First-principles data

compound & symmetry & system & measured & functional & remark & result \\
\hline
Fe2GeSiY & I4mm, #107 & - & - & DFT (PBEsol) & doubtful & magnetic moment 0.03 μB/atom \\
CuAgHgGeSe3Te & P1 & - & - & DFT (PBEsol) & - & electronic density of states near the Fermi level (within about 0.4 eV) 0.155 states/eV per atom; highest zone-center phonon frequency of the computed cell 249.7 1/cm; energy relative to the composition-weighted average of Ag2HgGeSe3Te and Cu2HgGeSe3Te in their Cm forms -1.171 meV per atom \\
Mo4W5 & I4/mmm, #139 & -3% biaxial (100) strain at constant perpendicular cell length & - & EAM (force field) & without LO-TO splitting & top zone-centre optical mode 276 1/cm \\
ZnGa2SeSTe2 & P1 & - & - & r2SCAN+D3(BJ)-ATM & - & hole effective mass (harmonic mean over directions) 0.329 m0 \\
rock-salt cadmium sulphide & - & under uniaxial strain of +1% in the [111] direction, other dimensions fixed & unstrained CdS (phase not stated): band gap = 2.4 eV (direct, bulk) & PBE0 & - & theoretical VBM–CBM gap 1.48 eV \\
CaCuGe & P-6m2 & - & - & DFT (PBEsol) & doubtful & electronic density of states near the Fermi level (within about 0.2 eV) 0.369 states/eV per atom; Fermi velocity averaged over the Fermi surface 6.137 10⁵ m/s \\
O8SiSn3 & R-3, #148 & - & - & r2SCAN meta-GGA & - & volume 10.0 Å3/atom \\
As4Si3 & P-43m, #215 & - & - & rev-vdW-DF2 & - & volume 22.1 Å3/atom \\
L12 Ni3Sn & - & - & - & DFT (PBEsol) & without LO-TO splitting & top zone-centre optical mode 263 1/cm \\
Sc4Bi2AsTe & Cmmm & - & - & DFT (PBEsol) & - & lowest Γ-point phonon frequency excluding acoustic modes (imaginary reported as negative) 61.98 1/cm \\
CdPb4STe4 & R-3m, #166 & -0.8% (0001) biaxial strain & - & HSE06 hybrid DFT & - & ε⊥ (normal to the (0001) plane) 0.827 % \\
PSb3Y4 & Cmmm, #65 & keeping the Sc4PSb3 lattice & - & r2SCAN meta-GGA & - & lowest Γ-point phonon frequency excluding acoustic modes (imaginary reported as negative) 79.28 1/cm \\
Co2GeNi2Si & P4mm, #99 & - & - & r2SCAN meta-GGA & doubtful; without LO-TO splitting & top zone-centre optical mode 441 1/cm \\
Na2PtS2 & Immm & - & - & PET-OMAD-S (machine-learned potential) & - & incompressibility 41 GPa \\
Ba3Bi2Ca3H3Sb & R32, #155 & at 2 GPa & - & DFT (PBEsol) & without LO-TO splitting & top zone-centre optical mode 961 1/cm \\
InLaSe3 & Pnma, #62 & - & - & PET-OMat-S+D3(BJ) (machine-learned potential) & - & Hill shear modulus 19.66 GPa; VRH-averaged elastic modulus E 52.53 GPa; Poisson's ratio (Hill) 0.336; longitudinal sound speed in the polycrystalline material 3.569 km s⁻¹; speed of sound (shear waves, polycrystal) 1.773 km s⁻¹; θD from the mean sound velocity 199.8 K \\
Ag2CsRb3Te4Tl2 & Pm, #6 & - & - & DFT (PBEsol) & - & hole effective mass (harmonic mean over directions) 1.058 m0; Hill shear modulus 7.67 GPa; VRH-averaged elastic modulus E 20.31 GPa; Poisson's ratio (Hill) 0.325; longitudinal sound speed in the polycrystalline material 2.287 km s⁻¹ \\
BaPt2Y & P4/mmm, #123 & - & - & OFR2 & - & volume 23.7 Å3/atom \\
Be5CdHgS7 & R3m, #160 & - & - & PET-OMAD-S+D3(BJ) (machine-learned potential) & - & lowest Γ-point phonon frequency excluding acoustic modes (imaginary reported as negative) 23.57 1/cm \\
Al3NP2 & P-4m2 & - & - & DFT-LDA & - & electron band mass 0.18 m0 \\
L10 PtV & - & +1.5% (100) biaxial strain & unstrained PtV (P4/mmm): volume = 14.08 Å³/atom (diffraction) & HSE06 hybrid DFT & - & volume 14.2 Å3/atom \\
Cu4In & I4/m & - & - & SG4 & - & enthalpy of formation 0.00 eV atom⁻¹ \\
ZnAl2Se4 & I-42m & +1% biaxial strain in the (110) plane & unstrained ZnAl2Se4 (I-4): volume = 23.58 Å³/atom (diffraction) & HISS & - & volume 24.2 Å3/atom \\
AgPSr2 & R-3m, #166 & - & - & WC & - & electron band mass 0.26 m0 \\
spinel cadmium indate & Fd-3m, #227 & - & - & HSE06 hybrid DFT & - & theoretical VBM–CBM gap 2.52 eV \\
BaAgZnAl2 & Imm2 & - & - & DFT (PBEsol) & - & enthalpy of formation -0.21 eV atom⁻¹ \\
Fr2Ga2OP2 & C2/m, #12 & keeping the Fr2Ga2As2O lattice & - & r2SCAN meta-GGA & without LO-TO splitting & top zone-centre optical mode 590 1/cm \\
Cd4MgS2Te3 & R3m, #160 & - & - & LDA+U & - & theoretical VBM–CBM gap 0.00 eV \\
K2NaP & Fm-3m, #225 & - & - & DFT-LDA & doubtful & hole effective mass (harmonic mean over directions) 2.199 m0 \\
AsSbY2 & P4/mmm, #123 & - & - & HSE06 hybrid DFT & - & theoretical VBM–CBM gap 0.00 eV \\
Mg3N4SnSr & Cm, #8 & +2.25% biaxial (001) strain at constant perpendicular cell length & - & r2SCAN meta-GGA & - & lowest Γ-point phonon frequency excluding acoustic modes (imaginary reported as negative) 51.88 1/cm \\
AuHfNi4 & F-43m, #216 & - & - & PET-OMat-S (machine-learned potential) & - & lowest Γ-point phonon frequency excluding acoustic modes (imaginary reported as negative) 117.7 1/cm \\